Simulation summary

| crystal | space group | case | observed | method | mean atomic volume [Å³ per atom] |
|---|---|---|---|---|---|
| In3P2As | No. 156 | - | - | DFT (PBE) | 27.8 |
| manganomanganic oxide (Mn3O4) | No. 43 | -2.4% uniaxial strain along [001] | unstrained Mn3O4 (I41/amd): volume = 11.22 Å³/atom (diffraction) | DFT (PBEsol) | 10.7 |
| YFe3Ni4O12 | No. 204 | - | - | PBE+U | 10.1 |
| C54 titanium digermanide | - | - | volume = 15.97 Å³/atom (diffraction) | PET-OMAD-S (machine-learned potential) | 15.5 |
| ordered AuGa1.5Al1.5 | No. 115 | - | - | DFT (PBEsol) | 16.8 |
| SnZnO2 | No. 115 | - | - | PBE+U | 15.4 |
| Pb2Ag2CTe | P-6m2 | - | - | PET-OMat-S (machine-learned potential) | 24.8 |
| Pb2SnTiO6 | No. 38 | +1% biaxial strain in the (001) plane | - | DFT (PBEsol) | 13.2 |
| Sr2MnO3Cl | No. 129 | no spin | Sr2MnO3Cl (P4/nmm): volume = 15.54 Å³/atom (diffraction) | DFT (PBEsol) | 14.7 |
| ordered CdS0.5Se0.25Te0.25 | No. 160 | - | - | DFT (PBEsol) | 27.8 |
| BaZnCO3F2 | No. 176 | - | volume = 12.56 Å³/atom (diffraction) | DFT (PBEsol) | 12.4 |
| SnSi3O8 | C2 | - | - | DFT (PBEsol) | 15.6 |
| ordered RbCl0.8I0.2 | No. 123 | - | - | DFT (PBE) | 39.7 |
| Y6FeCo3Ni14 | R3m | - | - | DFT (PBE) | 14.4 |
| Hg2MgZnS4 | P3m1 | P3m1 order with 40% unlike pairs | - | PET-MAD-S 1.6+D3(BJ) (machine-learned potential) | 23.1 |
| magnesium dioxide (MgO2) | No. 166 | - | - | DFT-LDA | 9.9 |
| MoNiSi2 | No. 4 | - | - | PET-OMat-S (machine-learned potential) | 13.2 |
| ordered NbAs0.25P0.75 | No. 43 | - | - | PET-OMAD-S (machine-learned potential) | 16.0 |
| La2RuAlO6 | P4/mmm | at 4 GPa | - | DFT-LDA | 10.9 |
| alpha-quartz SiO2 | P3221 | +1.5% uniaxial strain along [1-100] | unstrained SiO2 (P3221): volume = 12.55 Å³/atom (diffraction) | DFT (PBEsol) | 13.1 |
| AgAl5S8 | No. 216 | - | - | PET-OMat-S+D3(BJ) (machine-learned potential) | 18.2 |
| CoFe3 | No. 123 | - | - | MEAM (force field) | 11.6 |
| cubic lead(II) zirconate | - | started as Pm-3m | PbZrO3 (Pbam): volume = 14.25 Å³/atom (300 K, diffraction) | MACE-MPA-0 (machine-learned potential) | 14.9 |
| Hf2VNiSi4 | No. 6 | - | - | DFT (PBEsol) | 15.1 |
| PtSn4 | No. 68 | +0.5% biaxial strain in the (001) plane | unstrained PtSn4 (Ccce): volume = 23.39 Å³/atom (diffraction) | PET-OMat-S (machine-learned potential) | 25.0 |
| SrAg2ZrSn2 | No. 160 | - | - | DFT (PBEsol) | 24.9 |
| ordered PbSi0.5Ge1.5 | No. 8 | +2.4% uniaxial strain along [001] | - | PET-OMat-S (machine-learned potential) | 29.5 |
| TaReS3Se | No. 156 | - | - | PBE+D3(BJ) | 18.2 |
| ordered CaS0.5Se0.5 | No. 187 | - | - | MACE-MPA-0 (machine-learned potential) | 30.6 |
| La2SnN2S2 | No. 187 | at 3 GPa | - | PET-OMAD-S (machine-learned potential) | 19.5 |
| CrSi | P213 | +3% biaxial strain in the (001) plane | unstrained CrSi (P213): volume = 12.33 Å³/atom (diffraction) | PET-OMAD-S (machine-learned potential) | 12.1 |
| IrPd3Si4 | No. 99 | - | - | r2SCAN meta-GGA | 14.1 |